DFT results

With PBEsol, we obtain for BaSr4Ca8 [C2/m, No. 12] a volume per atom of 45 Å³ per atom. Calculations on ScAuAg [P4/nmm, No. 129] with PBEsol yield a volume per atom of 18 Å³ per atom. Calculations on Li2CO3 [P63/mmc] with HSE06 yield a volume per atom of 10 Å³ per atom. Experiment gives Li2CO3 (C2/c) a volume of 9.88 Å³/atom (diffraction). With r2SCAN+D3(BJ), we obtain for La4Ir2Rh [C2/m, No. 12] a volume per atom of 28 Å³ per atom. Calculations on Ca2Y4HfTiP8 [C2/m, No. 12] with PBEsol yield a volume per atom of 21 Å³ per atom. Calculations on δ-AuSn with SevenNet-l3i5 (machine-learned potential) yield a volume per atom of 24 Å³ per atom. Experimentally, it has a volume of 22.35 Å³/atom (diffraction). Calculations on Li5AgO4 [C2/m, No. 12] with HSE06 yield a volume per atom of 10 Å³ per atom. Calculations on InGa4AlN6 [P3] with PET-MAD-S 1.6 (machine-learned potential) yield a volume per atom of 12 Å³ per atom. With HSE06, we obtain for MgCd3Zn2Te6 [Cm, No. 8] a volume per atom of 33 Å³ per atom. With SevenNet-l3i5 (machine-learned potential), we obtain for Pd3Sn [I4/mmm, No. 139] a volume per atom of 16 Å³ per atom. In experiments on Pd3Sn (Pm-3m), the volume is 15.71 Å³/atom (diffraction). Calculations on SrH2S2 [P-3m1, No. 164] with rVV10 yield a volume per atom of 22 Å³ per atom. Calculations on Ruddlesden–Popper NaLaTiO4 with r2SCAN yield a volume per atom of 13 Å³ per atom.